DFT results

[PBEsol] LiH (Fm-3m), at 20 GPa: Voigt-Reuss-Hill Poisson ratio ν_VRH = 0.169, polycrystalline P-wave velocity = 13.49 km/s, S-wave velocity of the polycrystalline material = 8.513 km/s, Debye characteristic temperature from elastic data = 1558 K [experimental value: LiH (Fm-3m) at ambient pressure: Poisson's ratio 0.08 (polycrystal, 298 K, 7Li isotope, ultrasound), longitudinal speed of sound 10.67 km/s (polycrystal, 298 K, 6Li isotope, ultrasound), transverse speed of sound 7.18 km/s (polycrystal, 298 K, 6Li isotope, ultrasound), Debye temperature 953 K (0 to 300 K, calorimetric, 7Li isotope, average over 0-300 K)]
[PBE] AlB2-type ScB2 (P6/mmm): heat of formation = -0.83 eV/atom [experimental value: formation enthalpy -307 kJ/mol (298 K, solute-solvent drop calorimetry)]
[HSE06] fluorite-type BaCl2, pressurized to 2 GPa: calculated band-gap energy = 6.95 eV
[PBEsol on HSE06 bands + SOC] ZnTe (#216), pressurized to 1.5 GPa: orientation-averaged electron mobility at 300 K = 1506 cm² V⁻¹ s⁻¹, isotropically averaged hole mobility (T = 300 K) = 192.5 cm² V⁻¹ s⁻¹ [experimental value: ZnTe (F-43m) at ambient pressure: hole mobility 100 cm²/(V s) (298 K); ZnTe (sphalerite, F-43m) at ambient pressure: electron mobility 340 cm²/(V s) (298 K)]
[PBEsol] Al3N2P (#156): lowest Γ-point phonon frequency excluding acoustic modes (imaginary reported as negative) = 114.7 cm^-1, phonon-limited basal-plane resistivity at 300 K = 41.11 μΩ cm, 300 K lattice-scattering resistivity along c = 56.22 μΩ cm, mean free path of electrons at 300 K = 9.274 nm
[EAM (force field)] hcp Ag, uniaxially strained by +3% along [1-100] (remark: without LO-TO splitting): ω_max(Γ) = 172 cm^-1
[PET-OMAD-S (machine-learned potential)] L10 NiCu: G_H = 67.35 GPa, Young's modulus E in the Hill approximation = 180.7 GPa, elastic constant C11 = 314.6 GPa, elastic constant C12 = 92.98 GPa, elastic constant C13 = 164.1 GPa, elastic constant C33 = 237.6 GPa [experimental value: Cu0.5Ni0.5 (alloy, Fm-3m): Young's modulus 200 GPa (film, homogeneous annealed foil, (111) texture, in-plane, microtensile test)]
[PBEsol+D3(BJ)] rock-salt NaBr (Fm-3m), +1% biaxial strain in the (111) plane: E(ε) − E(0) = 0.470 meV per atom, average in-plane normal stress (+ tensile, − compressive) = 0.370 GPa
[r2SCAN] Cd2SnSSe2 (#107): volume = 23.6 Å³ per atom
[PET-OMAD-S (machine-learned potential)] B1 YN (remark: without LO-TO splitting): ω_max(Γ) = 235 cm^-1
[r²SCANh] zinc blende HgTe (remark: doubtful: the k-mesh, or the interpolation on it, may be too coarse): calculated band-gap energy = 0.30 eV [experimental value: band gap 0.0 eV (zincblende, 298 K, zero-gap, direct)]
[PET-OMAD-S (machine-learned potential)] Sc4SeN3 (#221): heat of formation = -1.57 eV/atom
[PBEsol] wurtzite CdS: G_H = 17.34 GPa, Young's modulus E in the Hill approximation = 47.56 GPa, elastic constant C11 = 86.06 GPa, elastic constant C12 = 52.58 GPa, elastic constant C13 = 45.48 GPa [experimental value: shear modulus 15 GPa, Young's modulus 45 GPa, C11 81.6 GPa (hexagonal, single crystal), C12 52.1 GPa (hexagonal (6mm), single crystal), C13 51 GPa]
[EDIP (force field)] 2H-SiC, under biaxial strain of -0.75% in the (10-10) plane: E(ε) − E(0) = 1.785 meV per atom, average in-plane normal stress (+ tensile, − compressive) = -3.731 GPa
[PBEsol] Li3In2 (#166), applied [1-100]–[0001] shear of +1.5%: EPC constant λ = 0.315, mean free path of electrons at 300 K = 14.84 nm
[PBEsol] ScInGaN3 (#156): effective mass of electrons = 0.37 m0
[GW (G0W0 from PBE)] B3 AlAs, under biaxial strain of -1.5% in the (001) plane: calculated minimum direct energy gap = 3.063 eV [experimental value: unstrained AlAs (zincblende, F-43m): smallest direct gap 3.03 eV (300 K, excitonic gap, photoluminescence)]
[HSE06@PBE] HfSiC2 (#160), under biaxial strain of -0.5% in the (0001) plane: calculated band-gap energy = 2.04 eV
[PBE] fcc Au, under biaxial strain of +1% in the (001) plane: electronic DOS in a window of about ±0.2 eV centered on the Fermi energy = 0.285 states/eV per atom, mean carrier speed at the Fermi energy = 13.66 10⁵ m/s, ħω_p (directional average) = 8.776 eV, basal-plane Drude plasma energy ħω_p = 8.778 eV, c-axis Drude plasma frequency = 8.770 eV, ⟨ρλ⟩ (orientational average) = 8.813 10⁻¹⁶ Ω m² [experimental value: unstrained Au (Fm-3m): plasma energy 9.02 eV (Drude fit to measurements, epsilon infinity taken as 1), plasma energy 9 eV, plasma energy 9.03 eV (by Drude fit to optical constants)]
[vdW-DF-C09] LaScO3 (P-6m2), at 6 GPa: volume = 17.6 Å³ per atom [experimental value: LaScO3 (Pnma) at ambient pressure: volume 13.31 Å³/atom (diffraction)]
[r²SCAN+rVV10+SOC] Ag2InGa (P4/mmm): volume = 18.4 Å³ per atom
[PBE] LiI (Fm-3m): G_H = 12.46 GPa, Young's modulus E in the Hill approximation = 30.92 GPa, elastic constant C11 = 33.33 GPa, elastic constant C12 = 13.13 GPa, elastic constant C44 = 14.34 GPa, maximum zone-centre phonon frequency ω_max of the modelled cell = 133.4 cm^-1 [experimental value: shear modulus 10.89 GPa (rock salt, single crystal, 295 K, Hill average of single-crystal constants, ultrasonic pulse), Young's modulus 27.45 GPa (NaCl structure, polycrystal, 298 K, Voigt-Reuss-Hill average of single-crystal constants, from single-crystal elastic constants), C11 28.5 GPa (single crystal, 298 K), C12 14 GPa (NaCl type, 298 K, adiabatic), C44 13.5 GPa (single crystal, 298 K)]
[PET-OMAD-S (machine-learned potential)] wolframite InTaO4: G_H = 68.48 GPa, Young's modulus E in the Hill approximation = 181.8 GPa, Voigt-Reuss-Hill Poisson ratio ν_VRH = 0.327, polycrystalline P-wave velocity = 5.690 km/s, S-wave velocity of the polycrystalline material = 2.883 km/s, Debye characteristic temperature from elastic data = 419.3 K
[PBEsol] Rb3KI4 (Pm-3m): linear birefringence (e-ray index minus o-ray index) = 0.000